As$_{2}$BiIn$_{4}$N [R3m] by MS-PBEl -> computed E$_{g}$ 0.0 eV
ReNbB2 [Amm2] by HSE06 -> DOS within ~0.2 eV of E$_{F}$ 0.333 states/eV per atom, Fermi-surface average of v$_{F}$ 6.981 10⁵ m/s, G$_{H}$ 195.9 GPa, Hill-averaged Young's modulus 492.0 GPa, isotropic Poisson ratio (VRH) 0.256, longitudinal wave velocity of the polycrystalline aggregate 7.069 km s⁻¹
Cu3VS2Te2 [Cmm2] by PET-OMat-S (machine-learned potential) (remark: without LO-TO splitting) -> highest phonon wavenumber at q = 0 (without LO–TO splitting) 415 cm-1
RhTa [P4/mmm] by OFR2 -> cell volume per atom 15 A^3/atom
CaCuN [P4$_{2}$/mmc] by GGA-PBEsol (remark: doubtful: the gap is so narrow that the bands may be inverted) -> CBM effective mass 0.10 m₀
SrIn2P2 [R-3m] by PBEsol+D3 (remark: doubtful: the gap is so narrow that the bands may be crossed or inverted) -> computed E$_{g}$ 0.1 eV
Ge6SSeTe4 [P3m1], -2% biaxial strain in the (0001) plane by r2SCAN+rVV10 -> lowest zone-centre optic mode frequency (negative when imaginary) 32.77 cm-1
β-HfMo$_{2}$O$_{8}$, biaxially strained by +2% in the (001) plane by HLE17 -> computed lowest direct bandgap 3.100 eV
Co$_{2}$GeNi$_{2}$Ti [P4mm] by MACE-MPA-0 (machine-learned potential) (remark: doubtful: it relaxed to a cell whose proportions differ from the given one's by over 8%) -> cell volume per atom 13 A^3/atom
ZrNi2Si2 [I4/mmm], at 7.5 GPa by PET-OMAD-S (machine-learned potential) -> single-crystal elastic constant C44 103.8 GPa, isotropic Poisson ratio (VRH) 0.333, longitudinal wave velocity of the polycrystalline aggregate 6.635 km s⁻¹, transverse sound velocity v$_{t}$ of the polycrystalline aggregate 3.320 km s⁻¹, Θ$_{D}$ (elastic) 473.1 K
As$_{2}$KPt$_{2}$ [I4/mmm] by HSE06 -> cell volume per atom 24 A^3/atom
O$_{6}$PbTa$_{2}$ [P4/mmm], +2.25% [001] uniaxial strain, lateral dimensions fixed by r2SCAN0 -> computed lowest direct bandgap 4.748 eV
C$_{5}$MoTi$_{4}$ [I4/m] by PET-OMAD-S (machine-learned potential) -> single-crystal elastic constant C44 133.3 GPa, isotropic Poisson ratio (VRH) 0.252, longitudinal wave velocity of the polycrystalline aggregate 9.115 km s⁻¹, transverse sound velocity v$_{t}$ of the polycrystalline aggregate 5.246 km s⁻¹, Θ$_{D}$ (elastic) 808.1 K
Cu2GeSTe2 [Imm2], +3% uniaxial strain along [001], other dimensions held by r²SCAN -> DOS within ~0.2 eV of E$_{F}$ 0.274 states/eV per atom, elastic strain energy 4.819 meV per atom, uniaxial stress (tension positive) 2.135 GPa
CuInO$_{3}$SSr$_{2}$ [P4/nmm] by r2SCAN+D3(BJ)-ATM -> cell volume per atom 16 A^3/atom
InP [P63/mmc], at 2 GPa by r²SCAN -> lowest zone-centre optic mode frequency (negative when imaginary) 72.84 cm-1
IrPt$_{4}$ [I4/m] by GGA-PBEsol -> cell volume per atom 15 A^3/atom
Al$_{2}$O$_{9}$Sr$_{3}$Ti [P$\bar{3}$m1], biaxially strained by -1% in the (0001) plane by MACE-MPA-0 (machine-learned potential) (remark: without LO-TO splitting) -> highest phonon wavenumber at q = 0 (without LO–TO splitting) 689 cm-1
In$_{4}$MgO$_{8}$Zn [F$\bar{4}$3m], -2.25% [111] uniaxial strain, lateral dimensions fixed by r²SCAN -> avg. NN distance r$_{NN}$ 2.050 Å, smallest first-neighbour distance of oxygen 1.993 Å, longest center-to-vertex distance in the O coordination polyhedron 2.173 Å
As$_{4}$Ga$_{2}$In$_{3}$P [Imm2] by PET-OMat-S (machine-learned potential) -> lowest zone-centre optic mode frequency (negative when imaginary) 45.40 cm-1
CSZr$_{2}$ MAX phase by mBEEF -> DOS within ~0.2 eV of E$_{F}$ 0.215 states/eV per atom
CdZn5STe4Se [Cm] by PET-OMAD-S (machine-learned potential) -> transverse sound velocity v$_{t}$ of the polycrystalline aggregate 2.041 km s⁻¹, Θ$_{D}$ (elastic) 228.2 K
hexagonal MoTe$_{2}$, biaxially strained by -1% in the (0001) plane by DD-PBE0 -> computed lowest direct bandgap 1.330 eV [experiment: unstrained MoTe2 (P63/mmc): smallest direct gap = 1.03 eV (room-temperature photoluminescence)]
Ba$_{2}$O$_{6}$PbSn [C2/m] by GGA-PBEsol -> density 7.795 g/cm3, avg. NN distance r$_{NN}$ 2.200 Å, lattice parameter a 10.28 Å, cell parameter along the b axis 5.926 Å, c-axis lattice parameter 5.987 Å, conventional-cell β 125.5 deg
AlGaRuZn [F$\bar{4}$3m] by OFR2 -> formation energy from the elements -0.1 eV/atom
AlCu$_{2}$Sr [P6$_{3}$/mmc] by GGA-PBEsol -> bulk resistivity at room temperature 10 μΩ-cm
B$_{2}$Ga$_{2}$In$_{3}$P$_{7}$ [R3m] by PET-OMat-S (machine-learned potential) (remark: without LO-TO splitting) -> highest phonon wavenumber at q = 0 (without LO–TO splitting) 707 cm-1
Fe$_{2}$V [I4/mmm] by revTPSS (remark: doubtful) -> formation energy from the elements -0.1 eV/atom
GePb$_{3}$ [I$\bar{4}$2d] by MACE-MPA-0 (machine-learned potential) -> formation energy from the elements 0.3 eV/atom
Ag$_{2}$NiSn [P4/mmm] by WC -> DOS within ~0.2 eV of E$_{F}$ 0.485 states/eV per atom, Fermi-surface average of v$_{F}$ 6.775 10⁵ m/s
Al$_{4}$C$_{4}$Si [P6$_{3}$mc], biaxially strained by +1.5% in the (0001) plane by GGA-PBEsol -> lowest zone-centre optic mode frequency (negative when imaginary) 80.72 cm-1
S$_{2}$SeTeTi$_{2}$ [P3m1] by GGA-PBEsol -> DOS within ~0.2 eV of E$_{F}$ 0.400 states/eV per atom